DFT results

indium antimonide-IV (Cmcm, No. 63), substitutional Zr impurity at the In site (Zr(In)) (site 2 of 2), substitution level 1/12 by DFT-PBEsol → near-Fermi-level density of states (DOS, window half-width ≈ 0.4 eV) 0.423 states/eV per atom
SnAgMg(1 1 0) surface (F-43m, No. 216), 18.2 Å thick film by DFT (LDA) → near-Fermi-level density of states (DOS, window half-width ≈ 0.2 eV) 0.387 states/eV per atom
α-cristobalite silica by rigid-ion Morse (force field) → average volume per atom 13.3 Å^3/atom; vs experiment: volume = 14.27 Å³/atom (diffraction)
Al3Au8La3 (P-1, No. 2) by DFT-PBEsol → near-Fermi-level density of states (DOS, window half-width ≈ 0.4 eV) 0.512 states/eV per atom
Cu5Co3(11-20) surface (R-3m, No. 166), 4.9 Å thick film by DFT-PBEsol → WF 4.52 eV
Al3BN2P2(11-20) surface (P3m1, No. 156), 8.2 Å thick film by HSE12s (remark: doubtful: this k-mesh is coarse for a metal) → E_vac − E_CBM 3.40 eV
Zn3S2Te (R3m, No. 160), substitutional Al impurity at the Zn site (Al(Zn)) (next to 3 S and 1 Te), substitution level 1/12 by PET-MAD-S 1.6+D3(BJ) (machine-learned potential) → substitution energy E_sub 0.54 eV
Pt4CoFe3(1 1 0) surface (P4/mmm, No. 123), 7.6 Å thick film by WC → WF 4.75 eV